Computed values

| Formula | Space group | Case | Functional | Remark | Result | observed |
|---|---|---|---|---|---|---|
| ordered Cd$_{0.25}$Hg$_{0.75}$Se | P$\bar{4}$3m | - | DFT-PBEsol | - | minimum optical phonon frequency ω$_{min}$ at the Γ point (imaginary modes negative) 16.10 cm^-1 | - |
| InScSe$_2$Te | R3m | - | PBE+D3(BJ) | - | E$_{form}$ -0.94 eV per atom | - |
| K2WCl6 | Fm-3m | - | DFT-PBE | - | average volume per atom 27.7 A^3/atom | - |
| Cd2Sn2S3Te | Pmmm | at 3 GPa | WC | - | average volume per atom 22.8 A^3/atom | - |
| Sc$_2$O$_2$Se | I4/mmm | - | GW (G0W0@PBE) | - | calculated E$_g$ 2.57 eV | - |
| Ga$_2$AlIn$_3$P$_6$ | P31m | - | PET-OMAD-S (machine-learned potential) | - | elastic stiffness constant C$_{44}$ 29.35 GPa; ν$_{VRH}$ 0.290; Vickers hardness H$_V$ from an empirical formula 5.206 GPa; longitudinal acoustic velocity (polycrystalline average) 5.248 km s⁻¹; speed of sound (shear waves, polycrystal) 2.854 km s⁻¹; elastic Debye temperature θ$_D$ 334.4 K | - |
| Ni$_3$Pt$_3$Fe$_2$ | P4mm | (001)-plane biaxial strain: -2% | DFT-PBEsol | - | calculated E$_g$ 0.00 eV | - |
| MoAsF | R3m | uniaxially strained by +2.25% along [1$\bar{1}$00], zero transverse strain | DFT-r2SCAN | doubtful | hole effective mass (harmonic mean over directions) 1.572 m₀ | - |
| rock-salt titanium mononitride | - | +1.5% (001) biaxial strain, out-of-plane dimension fixed | DFT (LDA) | without LO-TO splitting | top zone-centre optical mode 551 cm^-1 | - |
| CSe$_2$ (carbon diselenide) | Ima2 | - | HSE06@PBE | - | calculated E$_g$ 1.93 eV | - |
| ordered Ge$_{0.25}$Si$_{0.75}$ | Cm | (001)-plane biaxial strain: -3% | DFT-PBEsol | - | a 19.58 Å; lattice parameter b 3.773 Å; c-axis lattice parameter 6.793 Å; density 3.287 g/cc; ⟨d$_{NN}$⟩ 2.324 Å; minimum distance from Si to its nearest neighbors 2.308 Å | - |
| SnGeSi | P3m1 | uniaxial strain ∥ [0001]: -2.4% | PET-MAD-S 1.6 (machine-learned potential) | - | average volume per atom 25.5 A^3/atom | - |
| MgZnSe2 | P3m1 | - | PET-OMat-S+D3(BJ) (machine-learned potential) | - | bulk modulus B 55 GPa | - |
| YNaAsBr | R3m | (0001)-plane biaxial strain: -2% | DFT-HSE06 | - | calculated E$_g$ 2.51 eV | - |
| AlInMgO$_4$ | R3m | - | DFT-PBE | - | hole effective mass (harmonic mean over directions) 2.646 m₀; Voigt–Reuss–Hill shear modulus 66.69 GPa; E$_{VRH}$ 175.3 GPa; elastic stiffness constant C$_{11}$ 243.2 GPa; elastic stiffness constant C$_{12}$ 121.5 GPa | - |
| Ni2SeTe | - | sheet, +2.4% uniaxial strain along a shortest lattice vector | DFT-PBE | - | calculated E$_g$ 0.00 eV | - |
| Na2ZrWS4 | P-6m2 | +0.5% biaxial strain in the (11-20) plane | DFT-PBE | - | DOS within ~0.2 eV of E$_F$ 0.727 states/eV per atom; E(ε) − E(0) 0.101 meV/atom; avg. in-plane stress (+ = tension) 0.335 GPa | - |
| ordered CsPbCl$_{2.5}$Br$_{0.5}$ | Cmmm | - | DFT-r2SCAN | - | calculated E$_g$ 2.34 eV | - |
| ReSnS$_3$Se | P3m1 | uniaxial strain ∥ [0001]: +1.2% | DFT (LDA) | - | DOS within ~0.2 eV of E$_F$ 0.516 states/eV per atom | - |
| ScAs (scandium arsenide) | Fm$\bar{3}$m | cell parameters taken from ScSb | DFT-PBE | - | DOS within ~0.2 eV of E$_F$ 0.134 states/eV per atom; Voigt–Reuss–Hill shear modulus 28.92 GPa; E$_{VRH}$ 66.51 GPa; elastic stiffness constant C$_{11}$ 58.72 GPa; elastic stiffness constant C$_{12}$ 18.10 GPa; elastic stiffness constant C$_{44}$ 36.66 GPa | - |
| cubic SrZrO3 | Pm-3m | - | DFT-HSE06 | - | calculated E$_g$ 4.78 eV | - |
| columbite-type stannic oxide | - | - | DFT-HSE06 | - | calculated E$_g$ 3.02 eV | SnO2 (Pbcn): band gap 3.74 eV (film, optical transmission) |
| ordered LiTa$_{0.5}$Nb$_{0.5}$O$_3$ | C2 | - | DFT-PBEsol | - | a 5.039 Å; lattice parameter b 9.595 Å; c-axis lattice parameter 5.045 Å; density 5.349 g/cc; ⟨d$_{NN}$⟩ 1.979 Å; conventional unit-cell parameter β 102.4 degrees | - |
| GdPd3 | Pm-3m | +1.6% biaxial strain in the (110) plane | DFT-PBEsol | - | average volume per atom 17.2 A^3/atom | unstrained GdPd3 (Pm-3m): volume 16.98 Å³/atom (diffraction) |